Computed values

Li2NiBr4 in Cmmm | r²SCAN | volume: 22.5 Å³/atom
KBF4 in F-43m | PBE | volume: 32.5 Å³/atom; vs experimental value: KBF4 (Pnma): volume = 13.97 Å³/atom (diffraction)
KMgBr3 in Pm-3m | r2SCAN+rVV10 | volume: 29.2 Å³/atom
NdC4SeI in Pm, no spin | r2SCAN+rVV10 | volume: 21.2 Å³/atom